Calculated properties

Compound & Symmetry & System & Functional & Remark & Result & expt. \\
\hline
CoSnF₆ & #148 & iron atom occupying a cobalt lattice site, 1 out of 4 & r2SCAN & doubtful: the run may have ended in a false, metastable or unconverged electronic or spin state & energy of substitution -0.1 eV & - \\
Sn₃Si₅Ge₈ & #6 & bismuth atom occupying a tin lattice site (site 1 of 3), 1 out of 6 & HSE06 & - & calculated energy separation between the highest filled and lowest empty states 0.000 eV & - \\
Pd₃Ni & - & thin (0001)-oriented layer, film thickness ~9 Å & PBEsol & - & near-Fermi-level density of states (DOS, window half-width ≈ 0.2 eV) 1.925 states/eV per atom; near-EF spin polarization -61.64 %; largest on-site spin moment 0.915 Bohr magnetons & - \\
Mg₂Tl & #157 & - & r2SCAN & - & near-Fermi-level density of states (DOS, window half-width ≈ 0.4 eV) 0.334 states/eV per atom & - \\
Fe₆Sn & #12 & - & PBEsol & - & V/N 12 A^3/atom & - \\
ZrS₂ & #227 & - & r2SCAN & - & V/N 24 A^3/atom & - \\
Ca₂ScBiO₆ & #14 & - & HSE06 & - & a-axis length 5.563 Å; cell parameter along the b axis 5.750 Å; cell parameter along the c axis 9.727 Å; density ρ 5.588 g/cc; average nearest-neighbor distance ⟨dNN⟩ 2.134 Å; conventional unit-cell parameter β 124.8 deg & - \\
CuAl₂O₄ & #141 & gold atom occupying a copper lattice site, 1 out of 4 & PBEsol & - & energy of substitution 2.8 eV & - \\
Pb₃SSeTe & #156 & arsenic atom occupying a selenium lattice site (site 2 of 2), 1 out of 6 & LDA & doubtful & M_tot per cell 0.458 Bohr magnetons; largest on-site spin moment 0.059 Bohr magnetons & - \\
MgCd₄S₃Te₂ & #119 & - & PBEsol & - & single-crystal elastic constant C33 59.30 GPa; single-crystal elastic constant C44 19.01 GPa; polycrystalline Poisson's ratio ν (Hill average) 0.368; aggregate compressional wave velocity VP 3.787 km/s; polycrystalline transverse sound velocity 1.731 km/s; Debye characteristic temperature from elastic data 191.3 K & - \\
SrAu₂AgAl₂ & - & thin (112̄0)-oriented layer, film thickness ~9 Å & PBEsol & - & near-Fermi-level density of states (DOS, window half-width ≈ 0.2 eV) 0.494 states/eV per atom & - \\
ZnBr₂ & #137 & copper atom occupying a zinc lattice site, 1 out of 8 & LDA & - & calculated largest spacing between adjacent energy levels near the Fermi level 2.362 eV; calculated energy separation between the highest filled and lowest empty states 0.000 eV & - \\
Cd₂Zn₅S₆Se & #160 & neutral zinc antisite on the cadmium site (next to 4 S), supercell of 42 atoms & HSE06 & - & calculated largest spacing between adjacent energy levels near the Fermi level 1.752 eV; calculated energy separation between the highest filled and lowest empty states 1.752 eV & - \\
CeIrGe₃ & #107 & - & HISS & - & calculated band-gap energy 0.0 eV & band gap 0 eV (BaNiSn3 type, a metal, no gap) \\
AuSnInSe₃ & #63 & (110)-oriented surface, t_film = 11.5 Å & HISS+SOC & doubtful: it includes the strain energy of another functional's geometry & γ_surf 0.3 J/m^2 & - \\
MoP & P3m1 & In substituting for Mo, 1 in 18 & LDA & doubtful: it includes the strain energy of another functional's geometry & energy of substitution 4.5 eV & - \\
RbZn₂BO₃Cl₂ & #155 & cadmium atom occupying a zinc lattice site, with 7.14% cadmium & r²SCAN+D3(BJ) & - & calculated largest spacing between adjacent energy levels near the Fermi level 4.231 eV; calculated energy separation between the highest filled and lowest empty states 4.231 eV & undoped RbZn2BO3Cl2 (R32): optical gap 6.26 eV (UV absorption) \\
LaBiPbSnO₆ & #146 & - & MACE-MPA-0 (machine-learned potential) & - & single-crystal elastic constant C44 29.57 GPa; highest Γ-point phonon frequency of the simulation cell 512.0 cm⁻¹; polycrystalline Poisson's ratio ν (Hill average) 0.372; aggregate compressional wave velocity VP 3.915 km/s; polycrystalline transverse sound velocity 1.769 km/s; Debye characteristic temperature from elastic data 233.5 K & - \\
Ba5V5O14 & P-3m1 & Br substituting for O (2-fold site), 1 in 14 & r²SCAN+D3(BJ)-ATM & - & energy of substitution 3.0 eV & - \\
Ti₂NbVO₈ & #44 & (010)-oriented surface, t_film = 9.8 Å & MS-B86bl & - & net spin moment 0.2 μB per atom & - \\
ScGeSb₃Te₇ & #156 & neutral tellurium-site vacancy (site 7 of 7), supercell of 36 atoms & LDA & - & calculated energy separation between the highest filled and lowest empty states 0.000 eV & - \\
Li₃AcAs₂ & #12 & - & r²SCAN+D3(BJ)-ATM & - & V/N 20 A^3/atom & - \\
InAl₅N₄As₂ & #146 & - & HSE06 & - & calculated largest spacing between adjacent energy levels near the Fermi level 1.395 eV; calculated energy separation between the highest filled and lowest empty states 1.395 eV & - \\
Co₃Cu & #187 & - & EAM (force field) & - & polycrystalline shear modulus in the Voigt-Reuss-Hill approximation 63.87 GPa; Hill Young's modulus EH 169.5 GPa; single-crystal elastic constant C11 250.1 GPa; single-crystal elastic constant C12 138.6 GPa; single-crystal elastic constant C13 95.26 GPa; single-crystal elastic constant C33 308.2 GPa & - \\